* FMnO [P41212, no. 92]: PBE density 4.60 g/cm³, energy above the convex hull of competing phases 24 meV per atom, atomisation energy per atom 4.71 eV/atom
* BF2H2KO2 [Cc, no. 9]: r²SCAN+rVV10 cell volume per atom 11.2 Å³ per atom
* GaGeLi [P63mc, no. 186]: r²SCAN enthalpy of formation -0.32 eV/atom
* FeO6RuSr2 [P-1, no. 2]: r²SCAN calculated energy gap 0.41 eV
* B2Ca5MgN6 [Pmm2, no. 25]: r²SCAN cell volume per atom 14.1 Å³ per atom
* Cr2Mn3S8 [Imm2, no. 44]: r²SCAN+rVV10 cell volume per atom 18.6 Å³ per atom
* Bi2S3Sn2Te2 [P-3m1, no. 164]: HSE06 calculated direct band gap 0.41 eV
* GdLaO3 [P21/c, no. 14]: r²SCAN cell volume per atom 15.3 Å³ per atom
* BaFe2S2Se2 [C2/m, no. 12], transition: Néel: r²SCAN fit to orders, mean field mean-field Néel temperature T_N from energy mapping 2594 K
* Mn3In [P63/mmc]: r²SCAN enthalpy of formation -0.03 eV/atom
* O5Pa2 [R-3m, no. 166]: r²SCAN enthalpy of formation -3.67 eV/atom
* Ag2O11Ta4 [Cm, no. 8]: r²SCAN calculated energy gap 2.21 eV; vs measured: Ag2O11Ta4 (R-3c): band gap 3.9 eV (powder)
* LiCu2PS4 [Pmn21]: r²SCAN net magnetic moment μ 0.00 μ_B/atom
* Y2NiMnO6 [P21/c]: PBE enthalpy of formation -2.48 eV/atom
* FH3Si [P21/c, no. 14]: revPBE+D3 density 1.27 g/cm³
* Ba4MnO5 [P-1]: r²SCAN+U cell volume per atom 19.2 Å³ per atom